formula & space group & case & expt. & functional & remark & result \\
\hline
trigonal BeZnSeTe & P3m1 & -0.75% biaxial strain in the (0001) plane & - & PBE0@PBE & - & calculated band gap 2.82 eV \\
monoclinic BeZnSTe & Cm & +1.6% biaxial strain in the (001) plane & - & MACE-MPA-0 (machine-learned potential) & - & average volume per atom 21.5 A^3/atom \\
trigonal CoNiCu$_2$ & P3m1 & -1.6% biaxial strain in the (0001) plane & - & PBE & - & magnetization M 0.45 μB per atom \\
Be3ZnO4 & I-42m & +1.5% biaxial strain in the (001) plane, other dimensions held & - & PBEsol & - & E$_{strain}$ 4.463 meV atom⁻¹; ⟨σ$_∥$⟩ (tension positive) 6.267 GPa \\
cubic FeP (iron(III) phosphide) & F$\bar{4}$3m & - & - & PBE & - & mean density of states in a window of roughly ±0.2 eV centred on E$_F$ 0.725 states/eV per atom; Fermi-surface average of v$_F$ 3.692 10⁵ m/s \\
tetragonal ZrNiSi$_2$ & P4/mmm & - & - & PBEsol & - & average volume per atom 14.2 A^3/atom \\
rhombohedral ordered Cd$_{0.5}$Zn$_{0.5}$SnO$_3$ & R3 & -1.6% biaxial strain in the (0001) plane & - & PBE & - & calculated band gap 1.22 eV \\
tetragonal HfGeSi$_2$O$_8$ & I$\bar{4}$m2 & - & - & PBE & - & orientationally averaged effective hole mass (harmonic average) 2.066 mₑ \\
PbO & - & sheet, +1% uniaxial strain along a shortest lattice vector & - & r2SCAN & - & E$_{vac}$ − E$_{VBM}$ 5.05 eV \\
rhombohedral CdMnSSe & R3m & - & - & PBEsol & not the ground state & calculated band gap 0.00 eV \\
LiBO2 & P21/c & -1.5% uniaxial strain along [001] & unstrained LiBO2 (P21/c): volume = 9.26 Å³/atom (diffraction) & PBEsol & - & average volume per atom 9.1 A^3/atom \\
tetragonal PbCuOF & P4/nmm & - & - & revPBE & - & calculated band gap 0.47 eV \\
orthorhombic Zr$_{10}$Cr$_3$Ge & Ama2 & - & - & PBE & - & magnetization M 0.00 μB per atom \\
hexagonal MoSeTe & P6$_3$mc & - & - & PBE+D3(BJ) & - & formation enthalpy -0.47 eV atom⁻¹ \\
ordered ScSbSe$_{0.5}$S$_{1.5}$Te & - & freestanding sheet & - & HSE06 & - & calculated band gap 1.91 eV \\
C14 YRu$_2$ & - & - & - & LAK & doubtful: it includes the strain energy of another functional's geometry & formation enthalpy -0.33 eV atom⁻¹ \\
cubic monocalcium silicate perovskite & - & - & CaSiO3 (P-1): volume = 12.18 Å³/atom (diffraction) & PBEsol & - & average volume per atom 9.2 A^3/atom \\
PbF$_2$ (plumbous fluoride) & - & freestanding sheet & - & PBEsol & - & softest optical mode frequency at q = 0 (negative if unstable) 90.59 cm⁻¹ \\
SrSc2TiO6 & R32 & - & - & PBEsol & - & average volume per atom 12.4 A^3/atom \\
hexagonal Sc$_5$PtSb$_3$ & P6$_3$/mcm & +3% biaxial strain in the (0001) plane & - & PBE & - & mean density of states in a window of roughly ±0.4 eV centred on E$_F$ 0.939 states/eV per atom; E$_{strain}$ 19.86 meV atom⁻¹; ⟨σ$_∥$⟩ (tension positive) 4.584 GPa \\
trigonal ordered Na$_{0.5}$Li$_{0.5}$S & P3m1 & - & - & PET-OMat-S (machine-learned potential) & - & average volume per atom 19.7 A^3/atom \\
orthorhombic HfGeO$_4$ (hafnium germanate) & Cmmm & on the lattice of TiGeO4 & - & HSEsol & - & calculated smallest direct gap 3.576 eV \\
orthorhombic KNbO$_3$ (potassium metaniobate) & Amm2 & -1% uniaxial strain along [100] & KNbO3 (perovskite, Amm2): a = 4.007 Å (on the paper's own axes); unstrained KNbO3 (Amm2): density = 4.64 g/cm³ (298 K) & PBE & - & length of lattice vector a 3.944 Å; b 5.814 Å; length of lattice vector c 5.853 Å; theoretical density 4.453 g/cm³; mean nearest-neighbor separation 2.068 Å; minimum distance from O to its nearest neighbors 1.867 Å \\
cubic ordered Ba$_{0.5}$Sr$_{0.5}$TiO$_3$ & Fm$\bar{3}$m & - & - & PBE & - & conduction-band effective mass 0.56 mₑ \\